LAK run on NdGaO3 in Pnma, +1% biaxial strain in the (001) plane finished: max. atomic spin moment ms = 2.731 μ_B; vs expt.: NdGaO3 (Pnma): ordered moment 1.1 μB (for Nd, roughly, below about 1 K, by neutron diffraction, on a powder)